## ordered PbSe0.5S0.5 (No. 123)
SCAN results
bulk modulus: 57 GPa

## Sn2Ag (No. 225), V_Sn⁰ defect, 24-atom simulation cell, Ag-rich chemical potentials
PBE results
formation enthalpy: 0.39 eV

## AlAuO2 (No. 166), Al_Au⁰ defect, calculated in a cell of 28 atoms
RPBE results
N(E) within ~0.4 eV of E_F: 0.096 states/eV per atom

## RhPt (P4/mmm), (110) surface, 3.8 Å film
PBE results
N(E) within ~0.2 eV of E_F: 1.768 states/eV per atom

## ordered CdS0.5Se0.5 (No. 123)
PBEsol results
remark: doubtful
N(E) within ~0.4 eV of E_F: 0.122 states/eV per atom

## Pt3Ge2 (No. 63)
RPBE results
N(E) within ~0.4 eV of E_F: 0.398 states/eV per atom

## ordered SnS1.25Se0.75 (No. 160), S_Se⁰ defect, calculated in a cell of 24 atoms
r2SCAN results
mean radial shift ⟨Δr⟩ of the defect's first neighbours (negative if inward): -0.013 Å
largest host-atom relaxation distance: 0.031 Å

## Al6NbTi (No. 123), Cd_Al defect (next to 8 Al and 4 Nb), on 1 of 24 sublattice sites
vdW-DF-C09 results
remark: doubtful: it includes the strain energy of another functional's geometry
substitution energy: 1.24 eV

## Ge2C3 (No. 160), two-dimensional (2D) nanosheet, number of layers: 1
r2SCAN results
remark: doubtful: it includes the strain energy of another functional's geometry
formation energy per atom: 0.82 eV atom⁻¹

## NbTaLi2O6 (No. 146), Sn_Nb defect, on 1 of 4 sublattice sites
RPBE results
net μ_spin per cell: 1 μ_B
max. atomic spin moment m_s: 0.177 μ_B

## (0001) hexagonal close-packed Rh surface, t_film = 8.8 Å
LDA results
work function Φ: 5.65 eV
expt.: Rh (Fm-3m): work function = 4.7 eV

## tetragonal FeTe (P4/nmm)
rev-vdW-DF2 results
formation energy per atom: -0.04 eV atom⁻¹

## (100) C54 TiGe2 surface (No. 70), t_film = 5.0 Å
PBE+rVV10L results
N(E) within ~0.2 eV of E_F: 0.735 states/eV per atom

## (0001) Zn3Mn surface (No. 194), t_film = 6.5 Å
vdW-DF results
remark: doubtful
N(E) within ~0.2 eV of E_F: 0.446 states/eV per atom
spin polarization near E_F: -17.17 %

## rocksalt TiC (No. 225), Mn_Ti defect, on 1 of 16 sublattice sites
PBEsol results
N(E) within ~0.4 eV of E_F: 0.190 states/eV per atom
spin polarization near E_F: 5.72 %
net μ_spin per cell: 2.429 μ_B
max. atomic spin moment m_s: 1.960 μ_B

## FeRh2Ni (P-6m2), (11-20) surface, 3.9 Å film
PBEsol results
remark: doubtful
mean nearest-neighbour distance: 2.317 Å
slab thickness between the outermost nuclei: 2.477 Å
closest atom–atom distance: 1.987 Å

## SnNb2S (No. 44)
PBEsol results
calculated band gap: 0.00 eV

## alpha-Bi2Se3, two-dimensional (2D) nanosheet, 2-layer slab
rev-vdW-DF2 results
cleaving energy: 0.32 J/m^2

## YLaO2I2 (No. 74)
SevenNet-l3i5+D3(BJ) (machine-learned potential) results
volume: 24.9 Å³ per atom

## (11-20) Co5Fe surface (No. 187), t_film = 7.4 Å
PBEsol results
N(E) within ~0.2 eV of E_F: 0.939 states/eV per atom
max. atomic spin moment m_s: 2.844 μ_B

## (110) TaAlO4 surface (No. 12), t_film = 10.9 Å
HSE06@PBE results
calculated E_g (direct): 5.763 eV

## cubic Mg2Ge, In_Ge defect, on 1 of 8 sublattice sites
HSEsol results
calculated energy of the lowest unoccupied state relative to the highest occupied state: 0.000 eV

## (11-20) MoNaO2 surface (No. 166), t_film = 4.2 Å
r2SCAN results
mean nearest-neighbour distance: 2.107 Å
slab thickness between the outermost nuclei: 3.407 Å
closest atom–atom distance: 2.013 Å

## MnS (No. 225)
PBE results
remark: doubtful
volume: 16.9 Å³ per atom
expt.: MnS (F-43m): volume = 21.95 Å³/atom (diffraction)

## Ti2SeS3, sheet
PBEsol results
EA: 5.94 eV

## ordered GaTe0.5Se0.5, two-dimensional (2D) nanosheet
LAK results
remark: doubtful
ionization energy: 5.70 eV

## TiWHf2O8 (No. 65), Ta_Hf defect, on 1 of 4 sublattice sites
PBE results
remark: doubtful: the cells may differ in a second way, such as a distortion that only some of them made, so their differences needn't come from the stated change
N(E) within ~0.4 eV of E_F: 0.470 states/eV per atom

## beta-SiC, Sb_Si defect, on 1 of 27 sublattice sites
PBE results
remark: doubtful: it includes the strain energy of another functional's geometry
substitution energy: 4.17 eV

## SnGeBi4Te8 (No. 2), two-dimensional (2D) nanosheet, 2-layer slab
SCAN results
EA: 4.44 eV

## Ta3GeSi5 (No. 5)
PBE results
volume: 14.9 Å³ per atom

## (11-20) In3NPAs surface (No. 156), t_film = 4.0 Å
PBEsol results
surface energy: 0.40 J/m^2

## ordered In0.5Ga0.5Se (No. 8), two-dimensional (2D) nanosheet, 2-layer slab
PBE+D3(BJ) results
EA: 4.34 eV